Simulation summary

Experimentally, unstrained Pb2MoO5 (C2/m) has a volume of 16.98 Å³/atom (diffraction). With PBE, we obtain for lanarkite-type dilead molybdate (-1% uniaxial strain parallel to [010]) a cell volume per atom of 18 Å³/atom.
Calculations on hexagonal tantalum molybdenum sulfide (TaMoS4) (P-6m2) ((0001)-plane biaxial strain: +3%, cell clamped out of plane) with PBE+D3(BJ) yield a ⟨d_NN⟩ of 2.457 Å, a smallest first-neighbour distance of molybdenum of 2.441 Å and a longest Mo bond length in the first coordination shell of 2.441 Å.